We ran r2SCAN meta-GGA on a substitutional N impurity at the O site (2-fold site) in MnSeO4 [Pnma] (doped with 3.12% nitrogen) (remark: not the ground state) and found that its net μ_spin per cell is 39 μ_B and its maximum spin magnetic moment on a single atom is 4.333 μ_B.
We ran DFT (PBEsol) on a substitutional Bi impurity at the In site (site 1 of 6) in AgIn6Au5Sn3 [P1] (1 out of 12) and found that its substitution energy E_sub is 0.50 eV.
When Y3CoTe(110) [P21/m] (10.4 Å slab) is calculated with DFT (PBEsol), the work function Φ is 3.24 eV.
When Sc2AsS(11-20) [R-3m] (9.3 Å slab) is calculated with HSE06 hybrid DFT, the electronic DOS in a window of about ±0.2 eV centered on the Fermi energy is 0.407 states/eV per atom.
When CaAgZnSi2 [I-4m2] is calculated with r2SCAN meta-GGA, the electronic DOS in a window of about ±0.4 eV centered on the Fermi energy is 0.185 states/eV per atom.
We ran vdW-DF3-opt1 on the (11-20) surface of KCdBiCl6 [P312] (13.8 Å film) and found that its ionisation energy is 7.27 eV.
When the neutral Se self-interstitial in Hf5S3Se5Te2 [P3m1] (45-atom simulation cell) is calculated with HISS, the electronic DOS in a window of about ±0.4 eV centered on the Fermi energy is 0.166 states/eV per atom.
When Y substituting for Au in Au [Fm-3m] (1 in 27) is calculated with AM05 (remark: doubtful: it includes the strain energy of another functional's geometry), the substitution energy E_sub is -2.24 eV.
We ran HSE06 hybrid DFT on alpha-Rb2Te(010) (8.2 Å slab) and found that its calculated direct band gap is 2.013 eV.
When a substitutional Be impurity at the Si site in orthorhombic MgSiN2 [Pna21] (1 out of 8) is calculated with TASK, the calculated largest E_g near the Fermi energy is 5.257 eV and the calculated electronic gap between occupied and empty levels is 0.074 eV. When undoped MgSiN2 (wurtzite-type superstructure, orthorhombic, Pna21) is measured, the band gap is 5.6 eV (powder, X-ray absorption and emission spectroscopy).
We ran DFT (PBEsol) on Ba3SrPd2Au [R3m] and found that its electronic DOS in a window of about ±0.4 eV centered on the Fermi energy is 0.590 states/eV per atom and its excess enthalpy over a mechanical mixture of R-3m Sr4Pd2Au and R-3m Ba4Pd2Au is 13.69 meV/atom.
We ran r2SCAN meta-GGA on a substitutional As impurity at the Ge site in La2Cu2GeSn [P-6m2] (1 out of 4) and found that its a is 4.428 Å, its length of lattice vector c is 8.334 Å, its ⟨d⟩ from the doped site to its 3 NNs is 2.610 Å and its relative change in volume per atom is -0.215 %.
When a 2D form of Ta7Se12 [C2/m] (1-layer) is calculated with rev-vdW-DF2, the work function Φ is 5.43 eV.
We ran r2SCAN meta-GGA on Mg2Cd2S3Se [Pmmm] and found that its K_0 is 79 GPa.
We ran HISS on KGaH2(001) [Cmcm] (4.5 Å slab) and found that its electron affinity is 1.55 eV.
When a substitutional Ni impurity at the Ru site (8-fold site) in Y3NbRu4 [P4/mmm] (1 out of 16) is calculated with r²SCAN+rVV10, the substitution energy E_sub is -0.20 eV.
When a neutral Y-on-Sc antisite defect (site 1 of 2) in Y2Sc4AlN7 [R-3m] (42-atom cell, μ_i = μ_i(pure element)) is calculated with DFT (PBEsol), the E_f is 0.86 eV.
When LaZnAl2Si [I4mm] is calculated with HSE06 hybrid DFT, the electronic DOS in a window of about ±0.4 eV centered on the Fermi energy is 0.389 states/eV per atom.
We ran DFT-LDA on Mg3PtAu2(101) [P4/mmm] (9.1 Å slab) and found that its electronic DOS in a window of about ±0.2 eV centered on the Fermi energy is 0.359 states/eV per atom.
When W2MoCo3(110) [Pmm2] (8.5 Å slab) is calculated with HSE06 hybrid DFT, the calculated band gap is 0.00 eV.
We ran SevenNet-0 (machine-learned potential) on TiRu3RhAl3 [P4mm] and found that its lowest ω_opt(Γ) (< 0 if imaginary) is 70.15 cm⁻¹.
We ran r²SCAN+D3(BJ) on a substitutional Pt impurity at the Ge site in spinel Mg2GeO4 (1 out of 8) and found that its net μ_spin per cell is 2 μ_B and its maximum spin magnetic moment on a single atom is 0.950 μ_B.
We ran HISS on the (110) surface of RuFeP4 [P2/m] (7.3 Å film) and found that its calculated direct band gap is 0.338 eV.
When a neutral F vacancy defect (site 3 of 3) in InCrGaF6 [C2] (27-atom simulation cell) is calculated with r²SCAN+rVV10, the calculated largest E_g near the Fermi energy is 1.020 eV and the calculated electronic gap between occupied and empty levels is 1.020 eV.